DFT results

With DFT (PBEsol), we obtain for Al1 Ge1 In3 O8 (Cm, monoclinic) (remark: without LO-TO splitting) a highest-frequency Γ mode without LO–TO splitting of 752 cm^-1. Calculations on Pd2Cu2InSn (I4mm) (+1.6% biaxial strain in the (110) plane, other dimensions held) with DFT (PBEsol) (remark: without LO-TO splitting) yield a highest-frequency Γ mode without LO–TO splitting of 199 cm^-1. With DFT (r2SCAN), we obtain for Cu2HgSiSSe3 (Cm) (remark: without LO-TO splitting) a highest-frequency Γ mode without LO–TO splitting of 463 cm^-1. Calculations on RhIn2 (P4/mmm) (on the lattice of CoIn2) with PET-OMat-S (machine-learned potential) (remark: without LO-TO splitting) yield a highest-frequency Γ mode without LO–TO splitting of 251 cm^-1. Calculations on AlB2-type VB$_{2}$ (ε_[0001] = -1.5%, uniaxial) with DFT (PBEsol) (remark: without LO-TO splitting) yield a highest-frequency Γ mode without LO–TO splitting of 937 cm^-1. With PET-MAD-S 1.6 (machine-learned potential), we obtain for the potassium gallium silicide KGaSi (P$\bar{6}$m2, hexagonal) (remark: without LO-TO splitting) a highest-frequency Γ mode without LO–TO splitting of 368 cm^-1. With rVV10, we obtain for S1 Si1 (Cmc2$_{1}$, orthorhombic) (+2% biaxial strain parallel to (010)) (remark: without LO-TO splitting) a highest-frequency Γ mode without LO–TO splitting of 551 cm^-1. Calculations on rock-salt ScS (Fm-3m) (+3.6% uniaxial strain along [110]) with AM05 (remark: without LO-TO splitting) yield a highest-frequency Γ mode without LO–TO splitting of 326 cm^-1. With DFT (PBEsol), we obtain for the rubidium sodium lithium sulfide RbNaLi$_{2}$S$_{2}$ (P4mm, tetragonal) (remark: without LO-TO splitting) a highest-frequency Γ mode without LO–TO splitting of 436 cm^-1. With DFT (PBEsol), we obtain for Cd2 Cl3 I3 (C2, monoclinic) (+3% biaxial strain parallel to (001)) (remark: without LO-TO splitting) a highest-frequency Γ mode without LO–TO splitting of 260 cm^-1. With hybrid DFT (HSE06), we obtain for intermetallic VRhSn (F$\bar{4}$3m, cubic) (remark: without LO-TO splitting) a highest-frequency Γ mode without LO–TO splitting of 235 cm^-1. With DFT (r2SCAN), we obtain for HgScAu2Si2 (P-6m2) (remark: without LO-TO splitting) a highest-frequency Γ mode without LO–TO splitting of 330 cm^-1. Calculations on the silver scandium iodide AgScI$_{4}$ (I$\bar{4}$, tetragonal) (pressurized to 3 GPa) with DFT (PBEsol) (remark: without LO-TO splitting) yield a highest-frequency Γ mode without LO–TO splitting of 275 cm^-1. Calculations on Pb5 Se4 Te1 (R$\bar{3}$m, rhombohedral) (pressurized to 4 GPa) with DFT (r2SCAN) (remark: without LO-TO splitting) yield a highest-frequency Γ mode without LO–TO splitting of 160 cm^-1. As measured, unstrained CuAlO2 (rhombohedral delafossite, R-3m) has a highest zone-centre phonon of 767.2 cm⁻¹ (Raman spectroscopy). With DFT (PBEsol), we obtain for delafossite CuAlO2 (R-3m) (-1% biaxial strain in the (11-20) plane) (remark: without LO-TO splitting) a highest-frequency Γ mode without LO–TO splitting of 776 cm^-1. With DFT (r2SCAN), we obtain for intermetallic CrW$_{2}$ (C2/m, monoclinic) (same cell size and shape as VW$_{2}$) (remark: without LO-TO splitting) a highest-frequency Γ mode without LO–TO splitting of 278 cm^-1.